Within DFT-PBE, PbZrO2Se in P4/mmm, No. 123 is found to have an a-axis length of 4.171 Å, a c of 5.525 Å, a ρ of 7.073 g/cm3, an avg. NN distance r_NN of 2.394 Å, a shortest O nearest-neighbour distance of 2.085 Å and a longest O bond length in the first coordination shell of 2.085 Å.
Within rev-vdW-DF2, TaMo3S4Se4 in P3m1, No. 156 (biaxial ε_∥ = -1%, (0001) plane) is found to have an a-axis length of 3.237 Å, a c of 25.36 Å, a ρ of 6.585 g/cm3, an avg. NN distance r_NN of 2.486 Å, a shortest Ta nearest-neighbour distance of 2.567 Å and a longest Ta bond length in the first coordination shell of 2.568 Å.
Within DFT-r2SCAN, LiBiTi2O6 in R3 (-2% biaxial strain in the (0001) plane) is found to have an a-axis length of 5.276 Å, a c of 13.84 Å, a ρ of 6.089 g/cm3, an avg. NN distance r_NN of 1.929 Å, a shortest Bi nearest-neighbour distance of 2.342 Å and a longest Bi bond length in the first coordination shell of 2.357 Å.
Within DFT-PBE, GeSi6 in R3m, No. 160 is found to have an a-axis length of 3.893 Å, a c of 66.70 Å, a ρ of 2.745 g/cm3, an avg. NN distance r_NN of 2.374 Å, a shortest Ge nearest-neighbour distance of 2.396 Å and a longest Ge bond length in the first coordination shell of 2.425 Å.
CsB2C6 in Amm2, No. 38 (-1.6% axial strain in the [010] direction) was studied in DFT-PBE, where its a-axis length equals 6.096 Å, its unit-cell edge length b equals 5.018 Å, its c equals 9.111 Å, its ρ equals 2.700 g/cm3, its avg. NN distance r_NN equals 1.656 Å and its shortest C nearest-neighbour distance equals 1.418 Å.
Co4Ni4Si3Ge in Pm, No. 6 (-1% axial strain in the [010] direction) was studied in DFT-PBE, where its a-axis length equals 5.033 Å, its unit-cell edge length b equals 3.694 Å, its c equals 7.131 Å, its ρ equals 7.859 g/cm3, its avg. NN distance r_NN equals 2.312 Å and its shortest Si nearest-neighbour distance equals 2.257 Å.
Within DFT-PBEsol, Fe2PtNi5 in P4/mmm, No. 123 (-0.5% axial strain in the [001] direction) is found to have an a-axis length of 3.580 Å, a c of 7.035 Å, a ρ of 11.06 g/cm3, an avg. NN distance r_NN of 2.476 Å, a shortest Ni nearest-neighbour distance of 2.457 Å and a longest Ni bond length in the first coordination shell of 2.563 Å.
Within DFT-PBE, WSn3S8 in R-3m, No. 166 (biaxial ε_∥ = -2.4%, (0001) plane) is found to have an a-axis length of 7.326 Å, a c of 18.03 Å, a ρ of 4.735 g/cm3, an avg. NN distance r_NN of 2.499 Å, a shortest W nearest-neighbour distance of 2.423 Å and a longest W bond length in the first coordination shell of 2.423 Å.
Within DFT (LDA), TiTaCN in R3m (at 4 GPa) is found to have an a-axis length of 3.037 Å, a c of 14.92 Å, a ρ of 10.65 g/cm3, an avg. NN distance r_NN of 2.129 Å, a shortest C nearest-neighbour distance of 2.100 Å and a longest C bond length in the first coordination shell of 2.153 Å.
MnTe in P63/mmc, No. 194 was studied in DFT-PBEsol, where its a-axis length equals 3.972 Å, its c equals 6.190 Å, its ρ equals 7.168 g/cm3, its avg. NN distance r_NN equals 2.767 Å, its shortest Mn nearest-neighbour distance equals 2.767 Å and its longest Mn bond length in the first coordination shell equals 3.095 Å. In the lab, MnTe (P63/mmc) shows a = 4.13, c = 6.672 Å (α, NiAs type, 175 K). In the lab, MnTe (hexagonal, P63/mmc) shows a density of 6 g/cm³ (298 K).
NbWMoS6 in Cm was studied in r²SCAN+D3(BJ), where its a-axis length equals 12.19 Å, its unit-cell edge length b equals 3.232 Å, its c equals 9.590 Å, its ρ equals 5.731 g/cm3, its avg. NN distance r_NN equals 2.410 Å and its cell angle beta (conventional cell) equals 119.9 °.
Within DFT-PBE, HfZr2VN4 in Pmm2 (-2.4% uniaxial strain along [010]) is found to have an a-axis length of 3.194 Å, a unit-cell edge length b of 4.407 Å, a c of 6.358 Å, a ρ of 8.681 g/cm3, an avg. NN distance r_NN of 2.188 Å and a shortest Hf nearest-neighbour distance of 2.183 Å.
Within DFT-PBEsol, GeSi3O8 in P2/m is found to have an a-axis length of 4.248 Å, a unit-cell edge length b of 2.730 Å, a c of 8.520 Å, a ρ of 4.788 g/cm3, an avg. NN distance r_NN of 1.790 Å and a cell angle beta (conventional cell) of 90.26 °.
Within PBE+D3(BJ), GaBNP in P-6m2 is found to have an a-axis length of 3.201 Å, a c of 6.965 Å, a ρ of 3.373 g/cm3 and an avg. NN distance r_NN of 1.848 Å.
Within PBE+D3(BJ), 3R-MoSSe in R3m, No. 160 (pressurized to 4 GPa) is found to have an a-axis length of 3.182 Å, a c of 17.66 Å, a ρ of 6.662 g/cm3, an avg. NN distance r_NN of 2.429 Å, a shortest Se nearest-neighbour distance of 2.511 Å and a longest Se bond length in the first coordination shell of 2.511 Å.
HoBi in Fm-3m, No. 225 was studied in DFT-PBEsol, where its a-axis length equals 6.280 Å, its ρ equals 10.03 g/cm3, its avg. NN distance r_NN equals 3.140 Å, its shortest Bi nearest-neighbour distance equals 3.140 Å and its longest Bi bond length in the first coordination shell equals 3.140 Å. Experiment gives it a = 6.225 Å (powder X-ray diffraction at room temperature).
Within DFT-PBE, AlInO3 in R3c (at 15 GPa) is found to have an a-axis length of 5.103 Å, a c of 12.95 Å, a ρ of 6.474 g/cm3, an avg. NN distance r_NN of 1.909 Å, a shortest O nearest-neighbour distance of 1.866 Å and a longest O bond length in the first coordination shell of 2.311 Å.
Within DFT-PBE, Nb5Cu4Si4 in I4/m, No. 87 (biaxial ε_∥ = -0.5%, (001) plane) is found to have an a-axis length of 10.18 Å, a c of 3.628 Å, a ρ of 7.337 g/cm3, an avg. NN distance r_NN of 2.445 Å, a shortest Si nearest-neighbour distance of 2.340 Å and a longest Si bond length in the first coordination shell of 2.772 Å. Experiment gives unstrained Nb5Cu4Si4 (I4/m) a = 10.191, c = 3.6 Å (diffraction).
Gd2SmPb3Ge2 in Cmcm, No. 63 was studied in PBE+U, where its a-axis length equals 9.933 Å, its unit-cell edge length b equals 7.969 Å and its c equals 10.77 Å.
hexagonal FeTe in P63/mmc (+0.5% uniaxial strain along [0001]) was studied in DFT-PBEsol, where its a-axis length equals 4.004 Å, its c equals 5.001 Å, its ρ equals 8.774 g/cm3, its avg. NN distance r_NN equals 2.564 Å, its shortest Te nearest-neighbour distance equals 2.628 Å and its longest Te bond length in the first coordination shell equals 2.628 Å. In experiments on unstrained FeTe (NiAs type, P63/mmc), a = 3.8, c = 5.651 Å (298 K). In experiments on unstrained FeTe (P4/nmm), the density is 6.8 g/cm³.
Within DFT (LDA), Al2NAs in Pmn21 (-1% uniaxial strain along [100]) is found to have an a-axis length of 3.410 Å, a unit-cell edge length b of 7.378 Å, a c of 4.743 Å, a ρ of 3.976 g/cm3, an avg. NN distance r_NN of 2.022 Å and a shortest Al nearest-neighbour distance of 1.901 Å.
CdHgSTe in R3m, No. 160 was studied in DFT-PBEsol, where its a-axis length equals 4.368 Å, its c equals 21.46 Å, its ρ equals 6.642 g/cm3, its avg. NN distance r_NN equals 2.598 Å, its shortest Hg nearest-neighbour distance equals 2.623 Å and its longest Hg bond length in the first coordination shell equals 2.806 Å.
Within DFT-PBE, InAlPSb in R3m, No. 160 (biaxial ε_∥ = +3%, (0001) plane) is found to have an a-axis length of 4.387 Å, a c of 20.97 Å, a ρ of 4.198 g/cm3, an avg. NN distance r_NN of 2.610 Å, a shortest P nearest-neighbour distance of 2.582 Å and a longest P bond length in the first coordination shell of 2.603 Å.
Within DFT-PBEsol, gray antimony (Sb) (pressurized to 1 GPa) is found to have an a-axis length of 4.307 Å, a c of 10.92 Å, a ρ of 6.913 g/cm3, an avg. NN distance r_NN of 2.924 Å, a shortest Sb nearest-neighbour distance of 2.924 Å and a longest Sb bond length in the first coordination shell of 3.257 Å. In the lab, Sb (A7, R-3m) at ambient pressure shows a = 4.307, c = 11.273 Å (299 K). In the lab, Sb (grey, R-3m) at ambient pressure shows a density of 6.69 g/cm³.
PtNi3Ge2Si2 in Pm was studied in DFT-PBE, where its a-axis length equals 5.428 Å, its unit-cell edge length b equals 3.469 Å, its c equals 5.860 Å, its ρ equals 8.617 g/cm3, its avg. NN distance r_NN equals 2.365 Å and its cell angle beta (conventional cell) equals 90.06 °.
Pb2AlNbO6 in Pmm2 (-1.5% biaxial strain in the (001) plane) was studied in DFT (LDA), where its a-axis length equals 3.844 Å, its unit-cell edge length b equals 7.622 Å, its c equals 3.994 Å, its ρ equals 8.945 g/cm3, its avg. NN distance r_NN equals 2.009 Å and its shortest Al nearest-neighbour distance equals 1.869 Å.
Within DFT-PBE, AgCuAl2 in P2/m, No. 10 (biaxial ε_∥ = -1.2%, (001) plane) is found to have an a-axis length of 4.575 Å, a unit-cell edge length b of 2.864 Å, a c of 4.970 Å, a ρ of 6.131 g/cm3, an avg. NN distance r_NN of 2.699 Å and a shortest Cu nearest-neighbour distance of 2.699 Å.
Within DFT (LDA), GaBAsSb in R3m, No. 160 (pressurized to 7.5 GPa) is found to have an a-axis length of 3.195 Å, a c of 23.72 Å, a ρ of 6.588 g/cm3, an avg. NN distance r_NN of 2.180 Å, a shortest As nearest-neighbour distance of 1.957 Å and a longest As bond length in the first coordination shell of 1.957 Å.
Within DFT-r2SCAN, NiAs-type NiBi in P63/mmc, No. 194 (-2% axial strain in the [0001] direction) is found to have an a-axis length of 4.153 Å, a c of 5.127 Å, a ρ of 11.61 g/cm3, an avg. NN distance r_NN of 2.641 Å, a shortest Ni nearest-neighbour distance of 2.563 Å and a longest Ni bond length in the first coordination shell of 2.719 Å. In the lab, unstrained NiBi (NiAs type, P63/mmc) shows a = 4.072, c = 5.345 Å.
TiSiC2 in R3m (-0.8% uniaxial strain along [0001]) was studied in DFT-PBEsol, where its a-axis length equals 3.174 Å, its c equals 15.86 Å, its ρ equals 3.598 g/cm3, its avg. NN distance r_NN equals 1.923 Å, its shortest C nearest-neighbour distance equals 1.892 Å and its longest C bond length in the first coordination shell equals 2.056 Å.
CdMn3Te4 in P-3m1, No. 164 (pressurized to 1.5 GPa) was studied in DFT-PBE, where its a-axis length equals 4.125 Å, its c equals 13.15 Å, its ρ equals 6.751 g/cm3 and its avg. NN distance r_NN equals 2.874 Å.
beta-Y2Si2O7 (biaxial ε_∥ = -0.75%, (100) plane) was studied in DFT-PBEsol, where its a-axis length equals 6.888 Å, its unit-cell edge length b equals 8.899 Å, its c equals 4.704 Å, its ρ equals 4.065 g/cm3, its avg. NN distance r_NN equals 1.743 Å and its shortest O nearest-neighbour distance equals 1.630 Å. In experiments on Y2Si2O7 (C2/m), a = 6.9, b = 8.98, c = 4.72 Å (on the paper's own axes). In experiments on unstrained Y2Si2O7 (β, C2/m), the density is 4.02 g/cm³ (theoretical (X-ray) density).